First-principles data

At the r2SCAN+D3(BJ) level, C4H6N2Te2Ge in Pmmn (external pressure of 3 GPa) shows a lattice constant a of 7.211 Å, a lattice constant b of 9.876 Å, a lattice constant c of 5.566 Å, a density of 3.435 g/cm³, a mean distance to the nearest neighbour of 1.277 Å and a shortest distance from Ge to its first shell of neighbours of 1.875 Å. According to r²SCAN, K2TcFCl5 in I4mm has a lattice constant a of 7.071 Å, a lattice constant c of 8.908 Å, a density of 2.776 g/cm³ and a mean distance to the nearest neighbour of 2.472 Å. According to GGA-PBEsol, RbFeCl3 in Pm-3m has a lattice constant a of 4.856 Å, a density of 3.591 g/cm³, a mean distance to the nearest neighbour of 2.629 Å, a shortest distance from Rb to its first shell of neighbours of 3.434 Å and a longest distance from Rb to its first shell of neighbours of 3.434 Å. At the r²SCAN level, MoPd4Ag in Pmmm (under biaxial strain of -1.2% in the (010) plane) shows a lattice constant a of 2.732 Å, a lattice constant b of 4.054 Å, a lattice constant c of 8.200 Å, a density of 11.51 g/cm³, a mean distance to the nearest neighbour of 2.661 Å and a shortest distance from Mo to its first shell of neighbours of 2.646 Å. At the r²SCAN level, ScGa3Al3N7 in Cm (-1.5% uniaxial deformation along [010]) shows a lattice constant a of 10.55 Å, a lattice constant b of 3.129 Å, a lattice constant c of 9.631 Å, a density of 4.548 g/cm³, a mean distance to the nearest neighbour of 1.913 Å and a shortest distance from Sc to its first shell of neighbours of 2.040 Å. According to r²SCAN, MgTiN2 in R-3m has a lattice constant a of 3.010 Å, a lattice constant c of 14.94 Å, a density of 4.257 g/cm³ and a mean distance to the nearest neighbour of 2.110 Å. At the r²SCAN level, Ni3AgCuGa3 in Pmm2 (external pressure of 12 GPa) shows a lattice constant a of 2.664 Å, a lattice constant b of 7.187 Å, a lattice constant c of 5.057 Å, a density of 9.547 g/cm³, a mean distance to the nearest neighbour of 2.414 Å and a shortest distance from Cu to its first shell of neighbours of 2.476 Å. At the rev-vdW-DF2 level, Cr3MnSe8 in R-3m (under biaxial strain of -1.5% in the (0001) plane) shows a lattice constant a of 6.819 Å, a lattice constant c of 18.11 Å, a density of 5.756 g/cm³, a mean distance to the nearest neighbour of 2.464 Å, a shortest distance from Se to its first shell of neighbours of 2.460 Å and a longest distance from Se to its first shell of neighbours of 2.475 Å. According to GGA-PBEsol, UNCl in P4/nmm (+2% uniaxial deformation along [001]) has a lattice constant a of 3.799 Å, a lattice constant c of 7.109 Å, a density of 9.304 g/cm³, a mean distance to the nearest neighbour of 2.503 Å, a shortest distance from Cl to its first shell of neighbours of 3.059 Å and a longest distance from Cl to its first shell of neighbours of 3.328 Å. In the lab, unstrained UNCl (P4/nmm) shows a = 3.979, c = 6.811 Å. At the GGA-PBEsol level, Ac2NOCl in P3m1 shows a lattice constant a of 4.193 Å, a lattice constant c of 7.418 Å, a density of 7.638 g/cm³ and a mean distance to the nearest neighbour of 2.591 Å. According to r2SCAN+D3(BJ), HfTi2Se6 in P-31m (P-31m atomic arrangement with 67% mixed pairs) has a lattice constant a of 6.260 Å, a lattice constant c of 6.085 Å, a density of 6.015 g/cm³ and a mean distance to the nearest neighbour of 2.572 Å. At the r²SCAN level, Zn2SSe in Cm (Cm atomic arrangement with 44% mixed pairs) shows a lattice constant a of 20.31 Å, a lattice constant b of 3.907 Å, a lattice constant c of 6.766 Å, a density of 4.758 g/cm³, a mean distance to the nearest neighbour of 2.369 Å and a β of the conventional cell of 109.5 °.